With HSE06, we obtain for RbNiO6I [P312] a cell volume per atom of 15.2 Å^3/atom.
Calculations on AgCd2GaSe4 [Cm] (-1% biaxial strain in the (010) plane) with r2SCAN yield a cell volume per atom of 26.7 Å^3/atom.
Calculations on BaMgAu2Zn [F222] (ordered I-4m2 structure) with PBEsol yield a cell volume per atom of 23.1 Å^3/atom.
With PBEsol, we obtain for BaSe6 [C2/c] a cell volume per atom of 27.1 Å^3/atom.
Calculations on MoWCoNi2Si4 [C2] (C2 site ordering, fraction of unlike pairs = 0%) with PBEsol yield a cell volume per atom of 13.8 Å^3/atom.
With r2SCAN, we obtain for Pb5HgS6 [C2/m] (under biaxial strain of -0.8% in the (001) plane) a cell volume per atom of 25.6 Å^3/atom.
Calculations on Ba3Mo2O9 [R-3m] with PET-OMat-S (machine-learned potential) yield a cell volume per atom of 14.7 Å^3/atom.
With r2SCAN, we obtain for LaV2O6 [C2/m] a cell volume per atom of 15.1 Å^3/atom.
Calculations on Cd2ZnS3 [P3m1] with r2SCAN yield a cell volume per atom of 23.3 Å^3/atom.
Calculations on SnHfMoS6 [P3m1] (under an applied pressure of 6 GPa) with rVV10 yield a cell volume per atom of 19.4 Å^3/atom.
With r2SCAN, we obtain for Zr5Ni2Rh [P-4m2] a cell volume per atom of 18.1 Å^3/atom.
Calculations on C3HClS3 [P21/c] with r2SCAN+D3(BJ) yield a cell volume per atom of 17.8 Å^3/atom. In experiments on C3HClS3 (P21/c), the volume is 18.71 Å³/atom (295 K, diffraction).
Calculations on NpGa2 [Fd-3m] with PBEsol yield a cell volume per atom of 18.2 Å^3/atom.
Calculations on MnIrNiAl [Pmmm] with HSE06 (remark: doubtful: it relaxed to a cell whose proportions differ from the given one's by over 8%) yield a cell volume per atom of 13.3 Å^3/atom.
Calculations on YSc6InN8 [C2/m] (under biaxial strain of +2% in the (001) plane) with PBEsol yield a cell volume per atom of 12.1 Å^3/atom.
With MACE-MPA-0 (machine-learned potential), we obtain for Ag5Cu2Au [Pm] a cell volume per atom of 16.6 Å^3/atom.
With LDA, we obtain for TiPdSi2 [P4/mmm] (under biaxial strain of +1% in the (001) plane) a cell volume per atom of 13.7 Å^3/atom.
Calculations on Sc2CoSiGe [C2/m] with r2SCAN yield a cell volume per atom of 16.3 Å^3/atom.
With r2SCAN, we obtain for Ca2ZnWO6 [I4/m] a cell volume per atom of 11.8 Å^3/atom.
Calculations on Ga7AlTeSe7 [P3m1] (uniaxial strain ∥ [1-100]: -0.5%) with r2SCAN+D3(BJ) yield a cell volume per atom of 25.2 Å^3/atom.
Calculations on Hg7Se5Te2 [R3m] with r2SCAN yield a cell volume per atom of 31.3 Å^3/atom.
With PBEsol, we obtain for WInO4 [P-3m1] (-2% biaxial strain in the (10-10) plane) a cell volume per atom of 17.7 Å^3/atom.
With PBEsol, we obtain for MgTe2 [R-3m] a cell volume per atom of 32.3 Å^3/atom. Measurements on MgTe2 (Pa-3) find a volume of 28.89 Å³/atom (diffraction).
Calculations on UNi2Al3 [P6/mmm] with rMS-RPBEl (remark: not the ground state) yield a cell volume per atom of 15.4 Å^3/atom.